Calculated properties

formula, space group, case, functional, remark, result, experiment
pyrochlore La2Sn2O7, -, "temperature: 300, grain: 20, mass of: O, mass: 4.0", "Boltzmann equation in r²SCAN, with O's mass set to 4", -, "mean lattice thermal conductivity in grains of 20 nm at 300 K by the Boltzmann equation in r2SCAN, with one element's mass changed 3.59 W/(m K)", -
rock salt ZrN, -, -, DFT (r2SCAN), -, formation energy -1.94 eV per atom, formation enthalpy = -366 kJ/mol (cubic)
Y2CTe, P63/mmc, (10-12) surface, DFT (r2SCAN), -, work function 2.71 eV, -
K2Ca2Si2O7, C2/m, -, DFT (r2SCAN), -, bulk modulus 80 GPa, -
Ca3Fe2Zr2SiO12, I41/acd, -, derived from displacements and Berry phases for the dielectric response (r²SCAN+U), -, mean frequency of the polar vibrations 195 cm⁻¹, -
trigonal Mg3Bi2, -, -, optB86b-vdW, -, formation energy -0.25 eV per atom, formation enthalpy = -36.5 kcal/mol
ordered Mg0.25Zn0.75S, P-43m, -, hybrid DFT (HSE06), -, computed band gap 3.51 eV, "Mg0.25Zn0.75S (alloy, P63mc): band gap = 3.95 eV (film, 300 K, optical transmission)"
YPt4, Imma, -, DFT (r2SCAN), -, shear modulus 53 GPa; Young's modulus 147 GPa, -
TaNb2Au, P42/mmc, -, DFT (r2SCAN), -, bulk modulus 200 GPa, -
Ba2In2O5, Ima2, (110) surface, DFT (r2SCAN), -, surface energy 0.99 J/m², -
Rb2InGe4As7, Cm, -, r²SCAN+rVV10, -, volume 29.5 Å³ per atom, -
Li3AlH6, R-3, temperature: 300, Boltzmann equation in the hybrid HSE06, -, "mean lattice thermal conductivity at 300 K by the Boltzmann equation in HSE06 6.15 W/(m K); lattice thermal conductivity in its worst direction at 300 K by the Boltzmann equation in HSE06 6.14 W/(m K); ratio of the best direction's lattice thermal conductivity to the worst's at 300 K by the Boltzmann equation in HSE06 1.00; mean width of the phonons, as a share of their frequency, at 300 K by the Boltzmann equation in HSE06 6.20 %; share of the lattice thermal conductivity that is tunnelling between modes at 300 K by the Boltzmann equation in HSE06 11.00 %", -
Sc4CoPt, I422, (312) surface, DFT (r2SCAN), -, surface energy 1.43 J/m², -
CaZn7O8, P3m1, -, DFT (r2SCAN), -, net magnetic moment 0.00 μB per atom, -
Sr4AsI5, C2/m, -, "a calculation of effective masses (r²SCAN on HSE06's structure, without spin-orbit coupling)", or more, hole mass in the heaviest direction 50 mₑ, -
TiV(PO4)2, R3, -, r²SCAN+U, -, volume 12.2 Å³ per atom, -